First-principles data

PET-OMAD-S (machine-learned potential) predicts that TiNb2MoN4 (space group Pmm2) (remark: without LO-TO splitting) has a maximum zone-center phonon frequency (no LO-TO splitting) of 666 cm^-1. PBEsol gives ZrFeRhGa (space group F-43m, No. 216) (+0.75% biaxial strain in the (001) plane) (remark: without LO-TO splitting) a maximum zone-center phonon frequency (no LO-TO splitting) of 226 cm^-1. PBEsol predicts that CaAl2B2O7 (space group R32, No. 155) (at 8 GPa) (remark: without LO-TO splitting) has a maximum zone-center phonon frequency (no LO-TO splitting) of 1326 cm^-1. r2SCAN gives Mg2SiO4 (magnesium orthosilicate) (space group Fd-3m, No. 227) (-3.6% biaxial strain in the (001) plane) (remark: without LO-TO splitting) a maximum zone-center phonon frequency (no LO-TO splitting) of 883 cm^-1. In experiments on unstrained Mg2SiO4 (spinel, Fd-3m), the highest zone-centre phonon is 837 cm⁻¹ (powder, micro-Raman). PET-OMat-S (machine-learned potential) gives HfCuPd3Zn (space group R3m, No. 160) (on the lattice of HfMn3CuZn) (remark: without LO-TO splitting) a maximum zone-center phonon frequency (no LO-TO splitting) of 508 cm^-1. MACE-MPA-0 (machine-learned potential) gives TiNb4 (space group R-3m) (remark: without LO-TO splitting) a maximum zone-center phonon frequency (no LO-TO splitting) of 199 cm^-1. PBEsol gives LiFeF6 (space group P312, No. 149) (remark: without LO-TO splitting) a maximum zone-center phonon frequency (no LO-TO splitting) of 665 cm^-1. r2SCAN predicts that Mg4SnSe2Te3 (space group R3m, No. 160) (+1% biaxial strain in the (0001) plane) (remark: without LO-TO splitting) has a maximum zone-center phonon frequency (no LO-TO splitting) of 285 cm^-1. r2SCAN predicts that K4AuHCl2 (space group P2/m, No. 10) (remark: without LO-TO splitting) has a maximum zone-center phonon frequency (no LO-TO splitting) of 449 cm^-1. PET-OMat-S (machine-learned potential) gives Y5Te (space group P4/mmm, No. 123) (remark: without LO-TO splitting) a maximum zone-center phonon frequency (no LO-TO splitting) of 150 cm^-1. r2SCAN gives MgCdZn5Se7 (space group R3m, No. 160) (remark: without LO-TO splitting) a maximum zone-center phonon frequency (no LO-TO splitting) of 329 cm^-1. PET-OMat-S (machine-learned potential) gives IrPt2Ag (space group Pmmm) (remark: without LO-TO splitting) a maximum zone-center phonon frequency (no LO-TO splitting) of 181 cm^-1. PBEsol gives ordered Mg0.5Hg0.5S (space group C2/m, No. 12) (remark: without LO-TO splitting) a maximum zone-center phonon frequency (no LO-TO splitting) of 353 cm^-1. r2SCAN+D3(BJ) gives TaCdI4 (space group C2/m, No. 12) (remark: doubtful: the cells may be in different spin or electronic states, so their differences needn't come from the stated change; without LO-TO splitting) a maximum zone-center phonon frequency (no LO-TO splitting) of 170 cm^-1. PBEsol predicts that BaIrRh (space group Imma) (remark: without LO-TO splitting) has a maximum zone-center phonon frequency (no LO-TO splitting) of 187 cm^-1. r2SCAN gives RbTl2NbSe4 (space group I-42m, No. 121) (remark: without LO-TO splitting) a maximum zone-center phonon frequency (no LO-TO splitting) of 313 cm^-1. HSE06 gives MgLa2SnO6 (space group R-3, No. 148) (+2.4% uniaxial strain along [0001]) (remark: without LO-TO splitting) a maximum zone-center phonon frequency (no LO-TO splitting) of 680 cm^-1. In the lab, unstrained MgLa2SnO6 (P21/c) shows a highest zone-centre phonon of 668.6 cm⁻¹ (powder, Raman). HSE06 predicts that Mn2PtGe (space group P4/mmm, No. 123) (-1.2% uniaxial strain along [100]) (remark: without LO-TO splitting) has a maximum zone-center phonon frequency (no LO-TO splitting) of 239 cm^-1. PBEsol gives BaAgSi3 (space group I4mm, No. 107) (remark: without LO-TO splitting) a maximum zone-center phonon frequency (no LO-TO splitting) of 332 cm^-1. r2SCAN gives L12 ScRh3 (on the lattice of TaRh3) (remark: without LO-TO splitting) a maximum zone-center phonon frequency (no LO-TO splitting) of 253 cm^-1. SevenNet-0+D3(BJ) (machine-learned potential) gives BaS2O6 (space group R3) (on the lattice of CaS2O6) (remark: without LO-TO splitting) a maximum zone-center phonon frequency (no LO-TO splitting) of 1185 cm^-1. HSE12s predicts that MoRu2Ni (space group P4/mmm, No. 123) (remark: without LO-TO splitting) has a maximum zone-center phonon frequency (no LO-TO splitting) of 251 cm^-1. r2SCAN gives Sr2ZnO2Br2 (space group C2/m, No. 12) (-0.5% biaxial strain in the (100) plane) (remark: without LO-TO splitting) a maximum zone-center phonon frequency (no LO-TO splitting) of 694 cm^-1. r2SCAN predicts that YSc2InN4 (space group P4/mmm) (+2% biaxial strain in the (001) plane, other dimensions held) (remark: without LO-TO splitting) has a maximum zone-center phonon frequency (no LO-TO splitting) of 527 cm^-1.